{"formula": "Hg₃MgSe₂Te₂", "sg": "R3m", "xc": "HSE12", "average volume per atom [A^3/atom]": 31}
{"formula": "Sr₄NiPtZn₂N₂", "sg": "I4/mmm", "xc": "PET-OMat-S (machine-learned potential)", "average volume per atom [A^3/atom]": 22}
{"formula": "TaHfSi", "sg": "Fmmm", "xc": "r2SCAN+SOC", "average volume per atom [A^3/atom]": 17}
{"formula": "Cs₂KRbPt₂C₄", "sg": "Cm", "case": "(010) biaxial strain, ε = -2%", "xc": "GGA-PBEsol", "average volume per atom [A^3/atom]": 26}
{"formula": "TaCu", "sg": "P6̄m2", "xc": "EAM (force field)", "average volume per atom [A^3/atom]": 14}
{"formula": "In₇P₂As₃Sb₂", "sg": "R3m", "case": "-0.75% uniaxial deformation along [11̄00]", "xc": "HSE", "average volume per atom [A^3/atom]": 29}
{"formula": "SnGeAs2", "sg": "I-42d", "xc": "optB86b-vdW", "average volume per atom [A^3/atom]": 25}
{"formula": "SrMgAg₂In₂", "sg": "P3̄m1", "xc": "r²SCAN", "average volume per atom [A^3/atom]": 25}
{"formula": "ZrTi₂N₃", "sg": "P4/nmm", "xc": "HISS", "average volume per atom [A^3/atom]": 10}
{"formula": "Ga2PSb", "sg": "R3m", "xc": "r²SCAN", "average volume per atom [A^3/atom]": 24}
{"formula": "AgCuIn₂Te₄", "sg": "I4̄", "xc": "PET-MAD-S 1.6 (machine-learned potential)", "average volume per atom [A^3/atom]": 32}
{"formula": "HgPb₃S₃Se", "sg": "R3m", "xc": "GGA-PBEsol", "average volume per atom [A^3/atom]": 25}
{"formula": "CdZnS₂", "sg": "I4̄2d", "xc": "r²SCAN", "average volume per atom [A^3/atom]": 22}
{"formula": "PdPb₂", "sg": "I4/mcm", "xc": "HSE", "average volume per atom [A^3/atom]": 23, "observed": "volume 22.95 Å³/atom (diffraction)"}
{"formula": "Cs2K2ZnBi2", "sg": "R-3m", "xc": "r²SCAN", "average volume per atom [A^3/atom]": 50}
{"formula": "Au₂SbTe", "sg": "P6̄m2", "xc": "r2SCAN+SOC", "average volume per atom [A^3/atom]": 24}